DFT results

DFT (r2SCAN) run on Heusler YAu2In finished: unit-cell parameter a = 6.951 Å, crystallographic density Dx = 11.82 g/cc, average distance from each atom to its closest neighbor = 3.010 Å, closest atom–atom distance = 3.010 Å; vs experiment: a = 6.905 Å (diffraction)
DFT (r2SCAN) run on Ag3In2GaSe6 [C2], Cd substituting for In (site 1 of 3), 1 in 4 finished: unit-cell parameter a = 8.571 Å, b lattice parameter = 11.63 Å, lattice constant c = 13.60 Å, mean distance between the dopant and its 4 nearest neighbours = 2.647 Å, change in cell volume per atom = -0.445 %
DFT (r2SCAN) run on SrCaAu2Zn2 intermetallic [P-3m1] finished: unit-cell parameter a = 4.524 Å, lattice constant c = 7.898 Å, crystallographic density Dx = 7.738 g/cc, average distance from each atom to its closest neighbor = 2.833 Å, closest atom–atom distance = 2.612 Å
DFT (r2SCAN) run on ilmenite CdSnO3, Sb dopant on a Sn site (SbSn), 1 out of 8 finished: unit-cell parameter a = 5.487 Å, lattice constant c = 15.10 Å, mean distance between the dopant and its 6 nearest neighbours = 2.019 Å, change in cell volume per atom = 0.926 %
DFT (r2SCAN) run on NiBi2O6 (nickel bismuth oxide) [P42/mnm], S dopant on an O site (SO) (next to 1 Ni), 1 out of 24 finished: unit-cell parameter a = 4.871 Å, lattice constant c = 9.798 Å, ⟨dNN⟩ at the dopant site = 2.141 Å, change in cell volume per atom = 2.949 %
DFT (r2SCAN) run on Ca2Cu4AlGe3 [C222], Fe substituting for Cu (site 2 of 3), 1 in 12 finished: unit-cell parameter a = 5.723 Å, b lattice parameter = 5.710 Å, lattice constant c = 10.48 Å, mean distance between the dopant and its 4 nearest neighbours = 2.416 Å, change in cell volume per atom = 0.199 %
DFT (r2SCAN) run on MgZn2S2Se [P3m1] finished: unit-cell parameter a = 3.932 Å, lattice constant c = 19.41 Å
DFT (PBEsol) run on V3Al intermetallic [Pm-3n], Ir dopant on an Al site (Ir_Al), 1 out of 8 finished: unit-cell parameter a = 4.745 Å, mean distance between the dopant and its 12 nearest neighbours = 2.644 Å, change in cell volume per atom = -0.462 %
DFT (r2SCAN) run on Sn4Si3Ge5 [P3m1] finished: unit-cell parameter a = 4.191 Å, lattice constant c = 20.51 Å
DFT (r2SCAN) run on VNiGe (vanadium nickel germanide) [Pnma] finished: unit-cell parameter a = 6.115 Å, b lattice parameter = 3.541 Å, lattice constant c = 7.095 Å, crystallographic density Dx = 7.879 g/cc, average distance from each atom to its closest neighbor = 2.382 Å, closest atom–atom distance = 2.296 Å
DFT (r2SCAN) run on AgFe2GaTe4 (silver iron gallium telluride) [I-42m], Cu dopant on a Fe site (CuFe), 1 out of 8 finished: unit-cell parameter a = 6.153 Å, lattice constant c = 12.27 Å, mean distance between the dopant and its 4 nearest neighbours = 2.580 Å, change in cell volume per atom = -0.787 %
DFT (PBEsol) run on VCr4Mo2 intermetallic [C2/m] finished: unit-cell parameter a = 7.182 Å, b lattice parameter = 4.141 Å, lattice constant c = 6.405 Å, crystallographic density Dx = 8.476 g/cc, average distance from each atom to its closest neighbor = 2.521 Å, mean nearest-neighbour (NN) distance of molybdenum for a coordination number of 8 = 2.547 Å
DFT (r2SCAN) run on AgInHfS4 (silver indium hafnium sulfide) [Imma] finished: unit-cell parameter a = 7.496 Å, b lattice parameter = 7.608 Å, lattice constant c = 11.04 Å
DFT (r2SCAN) run on Ca2Ni4InSb3 [C222] finished: unit-cell parameter a = 6.148 Å, b lattice parameter = 6.154 Å, lattice constant c = 10.29 Å
DFT (PBEsol) run on beta-AgAlO2, Ta dopant on an Ag site (TaAg), 1 out of 8 finished: unit-cell parameter a = 5.327 Å, b lattice parameter = 7.013 Å, lattice constant c = 5.329 Å, mean distance between the dopant and its 4 nearest neighbours = 2.020 Å, change in cell volume per atom = -0.954 %
r2SCAN+D3(BJ) run on Hf3TiSe8 (hafnium titanium selenide) [P-3m1], P dopant on a Se site (PSe) (site 3 of 4), 1 out of 24 finished: unit-cell parameter a = 3.709 Å, lattice constant c = 24.25 Å, mean distance between the dopant and its 3 nearest neighbours = 2.437 Å, change in cell volume per atom = -1.397 %